Task: estimate the PET-OMAD-S (machine-learned potential) result for Sn2InAg5 [Pmm2, no. 25].
Answer: mean atomic volume 19.3 Å3/atom

Q: What does DFT-PBE give for In4NPAs2 [Cm, no. 8] (ordering with Cm symmetry, 46% of pairs unlike) (remark: doubtful: it relaxed to a cell whose proportions differ from the given one's by over 8%)?
A: The mean density of states in a window of roughly ±0.4 eV centred on EF is 0.106 states/eV per atom.

Q: What does DFT (LDA) give for AlTi3HfN3 [P-3m1, no. 164] (uniaxial [0001] strain of +1%, laterally clamped)?
A: The energy difference ΔE with respect to the unstrained lattice is 1.127 meV per atom and the stress along the uniaxial loading direction (positive for tension) is 3.833 GPa.

Q: What does DFT-PBEsol give for BiSrO2I [Cmcm, no. 63] (biaxial ε∥ = -0.5%, (010) plane)?
A: The energy difference ΔE with respect to the unstrained lattice is 0.469 meV per atom and the average in-plane normal stress (+ tensile, − compressive) is -0.588 GPa.

Task: estimate the PW91 result for Nb2MoN3 [P-6m2].
Answer: mean density of states in a window of roughly ±0.4 eV centred on EF 0.364 states/eV per atom

Task: estimate the DFT-PBEsol result for a sheet of GeAsSe (+2% uniaxial strain in its plane, at right angles to a shortest lattice vector).
Answer: electron affinity 3.99 eV

Task: estimate the DFT-r2SCAN result for LuYTi2O6 [P4/mmm].
Answer: computed bandgap energy 0.00 eV

Q: What does LDA (VWN) give for Mn2YBaO5 [P4/mmm, no. 123] (remark: not the ground state)?
A: The mean density of states in a window of roughly ±0.2 eV centred on EF is 0.367 states/eV per atom, the spin polarization near the Fermi level is -9.90 % and the maximum local spin moment is 3.160 μ_B.
Measurements on Mn2YBaO5 (P4/nmm) find an ordered moment of 3.91 μB (for Mn, powder neutron diffraction).

Q: What does DFT-PBEsol give for Zr3CN2 [P-3m1] (-0.75% biaxial strain in the (11-20) plane)?
A: The unit-cell parameter a is 3.238 angstrom, the c is 7.877 angstrom, the ρ_calc is 7.238 g/cm3, the mean distance to the closest neighbouring atom is 2.267 angstrom, the d_min(N–first shell) is 2.256 angstrom and the longest N–neighbour distance in the first coordination sphere is 2.323 angstrom.

Task: estimate the PBEsol+D3(BJ) result for calcium fluoride [Pnma, no. 62].
Answer: average electron effective mass 0.54 m_e

Task: estimate the PBE+D3(BJ) result for MgH4ZnO4 [P2/m, no. 10].
Answer: bulk modulus K 59 GPa

Q: What does r2SCAN+rVV10 give for NiIrTi2Si4 [Pm, no. 6] (remark: doubtful: it includes the strain energy of another functional's geometry)?
A: The formation energy from the elements is -0.48 eV/atom.